Simulation summary

mBEEF run on tetragonal TiPtCuZn [I4̄m2, No. 119] finished: density of states within about 0.2 eV of the Fermi level = 0.684 states/eV per atom, mean Fermi velocity = 3.508 10⁵ m/s
revTPSS run on RuRh [P4/nmm] finished: density of states within about 0.2 eV of the Fermi level = 1.042 states/eV per atom, mean Fermi velocity = 5.529 10⁵ m/s
r²SCAN+rVV10 run on YPtAuAg [I-4m2], -0.5% uniaxial strain along [001] finished: density of states within about 0.2 eV of the Fermi level = 0.443 states/eV per atom, mean Fermi velocity = 5.202 10⁵ m/s, energy relative to the unstrained cell = 0.146 meV/atom, uniaxial stress, positive in tension = -0.399 GPa
r²SCAN run on AgCu2Bi [Pmmn], on the lattice of InCu2Bi finished: density of states within about 0.2 eV of the Fermi level = 0.430 states/eV per atom
HSE run on tetragonal AuInSb₂ [P4mm, No. 99] finished: density of states within about 0.2 eV of the Fermi level = 0.345 states/eV per atom
LDA (VWN) run on tetragonal Pd₂Ni [I4/mmm, No. 139] finished: density of states within about 0.2 eV of the Fermi level = 1.682 states/eV per atom, mean Fermi velocity = 2.662 10⁵ m/s, spin polarisation near the Fermi level = -63.17 %, largest spin moment on one atom = 0.842 μB
AM05 run on tetragonal MgRh₂CuB [P4/mmm, No. 123] (remark: doubtful) finished: density of states within about 0.2 eV of the Fermi level = 0.118 states/eV per atom
r²SCAN run on monoclinic Sn₂Si₃C₃ [Pm, No. 6], on the lattice of Ge2Si3C3 finished: density of states within about 0.2 eV of the Fermi level = 0.192 states/eV per atom
HSE run on YAuCu [I4mm] finished: density of states within about 0.2 eV of the Fermi level = 0.309 states/eV per atom, mean Fermi velocity = 6.978 10⁵ m/s, shear modulus (Hill average) = 29.42 GPa, Young's modulus (Hill average) = 79.62 GPa, elastic constant C11 = 115.7 GPa, elastic constant C12 = 64.92 GPa
TM run on cubic manganese monotelluride [F4̄3m, No. 216] finished: density of states within about 0.2 eV of the Fermi level = 0.351 states/eV per atom, mean Fermi velocity = 1.678 10⁵ m/s, spin polarisation near the Fermi level = -66.71 %, largest spin moment on one atom = 4.368 μB; vs experiment: MnTe (NiAs type, P63/mmc): ordered moment = 5 μB (for Mn)
HSE run on Zr3VN4 [Pmm2] finished: density of states within about 0.2 eV of the Fermi level = 0.366 states/eV per atom
r²SCAN+D3(BJ)-ATM run on orthorhombic ZrPdIn [Cmcm, No. 63] finished: density of states within about 0.2 eV of the Fermi level = 0.585 states/eV per atom
LDA (VWN) run on Sc3RhAl3Si2 [P-62m] finished: density of states within about 0.2 eV of the Fermi level = 0.351 states/eV per atom
DFT-LDA run on Ni3In [Pm-3m], +2% uniaxial strain along [110] finished: density of states within about 0.2 eV of the Fermi level = 1.203 states/eV per atom, mean Fermi velocity = 2.164 10⁵ m/s, spin polarisation near the Fermi level = -25.12 %, largest spin moment on one atom = 0.168 μB, energy relative to the unstrained cell = 2.659 meV/atom, uniaxial stress, positive in tension = 3.429 GPa
GGA-PBEsol run on monoclinic Ca₂HfZrP₄ [P2/m, No. 10] finished: density of states within about 0.2 eV of the Fermi level = 0.149 states/eV per atom, shear modulus (Hill average) = 57.25 GPa, Young's modulus (Hill average) = 141.0 GPa, Poisson's ratio (Hill average) = 0.232, longitudinal speed of sound in a polycrystal = 5.819 km/s, transverse speed of sound in a polycrystal = 3.438 km/s
r²SCAN run on L12 trinickel aluminide, +1.2% biaxial strain in the (110) plane finished: density of states within about 0.2 eV of the Fermi level = 0.565 states/eV per atom, mean Fermi velocity = 3.118 10⁵ m/s, spin polarisation near the Fermi level = -62.54 %, largest spin moment on one atom = 0.352 μB, energy relative to the unstrained cell = 4.065 meV/atom, mean in-plane stress, positive in tension = 4.824 GPa; vs experiment: unstrained Ni3Al (cubic Cu3Au type (L1_2), Pm-3m): ordered moment = 0.075 μB (for Ni, magnetisation)
rev-vdW-DF2 run on cubic MgTiCuZn [F4̄3m, No. 216] finished: density of states within about 0.2 eV of the Fermi level = 0.537 states/eV per atom, mean Fermi velocity = 4.180 10⁵ m/s
DFT-LDA run on orthorhombic BaSrZnGe [Amm2, No. 38], on the lattice of BaSrSnGe finished: density of states within about 0.2 eV of the Fermi level = 0.807 states/eV per atom, mean Fermi velocity = 2.111 10⁵ m/s
DFT-LDA run on trigonal TiSnSeTe₃ [P3m1, No. 156] finished: density of states within about 0.2 eV of the Fermi level = 0.747 states/eV per atom
GGA-PBEsol run on tetragonal Nb₄W [I4/m, No. 87] finished: density of states within about 0.2 eV of the Fermi level = 1.123 states/eV per atom
HSE run on trigonal Cu₂Al₇ [P3̄1m, No. 162], on the lattice of Ag2Al7 (remark: doubtful) finished: density of states within about 0.2 eV of the Fermi level = 0.293 states/eV per atom
DFT-LDA run on MgB [R-3m] finished: density of states within about 0.2 eV of the Fermi level = 0.226 states/eV per atom, mean Fermi velocity = 7.023 10⁵ m/s, Drude plasma energy (mean over directions) = 5.765 eV, Drude plasma energy (in the basal plane) = 6.206 eV, Drude plasma energy (along c) = 4.761 eV, resistivity times mean free path, ρλ (mean over directions) = 12.85 10⁻¹⁶ Ω m²
GGA-PBEsol run on Mg6ZnSi [Pm-3] (remark: doubtful) finished: density of states within about 0.2 eV of the Fermi level = 0.308 states/eV per atom
vdW-DF2 run on Mg2RhAu4 [I4/mmm] finished: density of states within about 0.2 eV of the Fermi level = 0.418 states/eV per atom
HSE12s run on hexagonal Rh₂Sb [P6₃/mmc, No. 194] finished: density of states within about 0.2 eV of the Fermi level = 0.440 states/eV per atom
DFT-LDA run on hexagonal zirconium monoarsenide [P6₃mc, No. 186] finished: density of states within about 0.2 eV of the Fermi level = 1.725 states/eV per atom, mean Fermi velocity = 1.674 10⁵ m/s, energy relative to the P63/mmc structure = 900.0 meV/atom
vdW-DF2 run on rhombohedral RhPd [R3̄m, No. 166] finished: density of states within about 0.2 eV of the Fermi level = 2.087 states/eV per atom, mean Fermi velocity = 3.130 10⁵ m/s, Drude plasma energy (mean over directions) = 6.664 eV, Drude plasma energy (in the basal plane) = 6.675 eV, Drude plasma energy (along c) = 6.642 eV, resistivity times mean free path, ρλ (mean over directions) = 4.677 10⁻¹⁶ Ω m²
GGA-PBEsol run on orthorhombic Zr₂NbCo₂ [Immm, No. 71], +1.2% biaxial strain in the (001) plane finished: density of states within about 0.2 eV of the Fermi level = 0.883 states/eV per atom, energy relative to the unstrained cell = 4.048 meV/atom, mean in-plane stress, positive in tension = 3.320 GPa
r²SCAN+rVV10 run on 1T-vanadium(IV) telluride, -4.5% biaxial strain in the (0001) plane, other dimensions held finished: density of states within about 0.2 eV of the Fermi level = 0.633 states/eV per atom, mean Fermi velocity = 2.549 10⁵ m/s, spin polarisation near the Fermi level = 67.91 %, largest spin moment on one atom = 1.461 μB
r²SCAN run on hexagonal BaPtZn [P6₃/mmc, No. 194], -1% uniaxial strain along [11-20] finished: density of states within about 0.2 eV of the Fermi level = 0.421 states/eV per atom, energy relative to the unstrained cell = 0.401 meV/atom, uniaxial stress, positive in tension = -0.482 GPa
r²SCAN run on tetragonal LaAu₅Zn [I4̄m2, No. 119] finished: density of states within about 0.2 eV of the Fermi level = 0.382 states/eV per atom
r²SCAN run on Sn3Ge2C [I-4m2], +1% uniaxial strain along [001] finished: density of states within about 0.2 eV of the Fermi level = 0.107 states/eV per atom, energy relative to the unstrained cell = 0.624 meV/atom, uniaxial stress, positive in tension = 0.805 GPa